Mo4SSe4Te3 (No. 6)
functional: optB86b-vdW
computed bandgap energy: 0.65 eV

InAlP2 (No. 216)
functional: GLLB-SC
computed bandgap energy: 2.30 eV
experiment: In0.5Al0.5P (zincblende random alloy, F-43m): smallest direct gap = 2.6 eV (film, low-temperature optical absorption)